Computed values

wurtzite zinc(II) oxide / PBE (remark: without LO-TO splitting) / highest zone-center phonon frequency: 511 cm⁻¹ [experimental value: highest zone-centre phonon 552 cm⁻¹ (the silent B1 mode, at 10 K, by inelastic neutron scattering, on a single crystal)]
Cd3Zn2S3Se2 [Cm, monoclinic] / PBEsol (remark: without LO-TO splitting) / highest zone-center phonon frequency: 313 cm⁻¹
ordered Cd0.5Zn0.5O [R3m, rhombohedral] / PET-OMat-S (machine-learned potential) (remark: without LO-TO splitting) / highest zone-center phonon frequency: 516 cm⁻¹
MnIrAl2 [P4/mmm, tetragonal] / PBEsol (remark: without LO-TO splitting) / highest zone-center phonon frequency: 364 cm⁻¹